Y3Cu4Zn2 (space group C2/m), (010) surface, 6.4 Å film by vdW-DF3-opt2 => work function Φ 3.87 eV
hexagonal Ga2S3 (space group P61) by r2SCAN => lattice constant a 6.477 Å, c lattice constant 18.14 Å; vs experiment: a = 6.385, c = 18.04 Å (diffraction structure determination)
IrLiCs2Br6 (space group P-3m1, No. 164), Cl atom occupying a Br lattice site (Cl_Br), sublattice concentration 1/18 by SCAN+rVV10 => calculated largest gap near EF 2.176 eV, calculated electronic gap between occupied and empty levels 2.176 eV
chalcopyrite SnCdAs2 (space group I-42d, No. 122), Mg atom occupying a Sn lattice site (Mg_Sn), sublattice concentration 1/8 by PET-OMat-S (machine-learned potential) => substitutional energy 0.26 eV
Ni3Fe (space group P4/mmm), (110) surface, 3.5 Å film by PBEsol => E_surf 2.63 J m⁻²
Cs2NiCl5 (space group I4mm) by optPBE-vdW => V/N 32.9 A^3/atom
HfAuZn4 (space group P6/mmm) by r²SCAN+D3(BJ)+SOC (remark: doubtful: it includes the strain energy of another functional's geometry) => formation enthalpy -0.25 eV atom⁻¹
MoW3 (space group P4/nmm, No. 129), (100) surface plane, t_film = 7.9 Å by r2SCAN (remark: doubtful: the cells may differ in a second way, such as a distortion that only some of them made, so their differences needn't come from the stated change) => E_surf 4.18 J m⁻²
ZnCo2Si (space group Fm-3m, No. 225) by MACE-MPA-0 (machine-learned potential) => formation enthalpy -0.31 eV atom⁻¹
Sc2Ru12P7 (space group P-6) by SG4 => average DOS within approximately ±0.4 eV of the Fermi level 0.538 states/eV per atom
VNi2Al (space group Fm-3m), Zn substituting for Al, 1 in 8 by PBEsol => substitutional energy 0.82 eV
ZnRh3La2Ge4 (space group P-4m2, No. 115), neutral Zn-on-Rh antisite defect (Zn_Rh) (4-fold site), supercell of 30 atoms by r2SCAN => average outward displacement of the defect's nearest neighbors 0.054 Å, max. displacement of host atoms 0.066 Å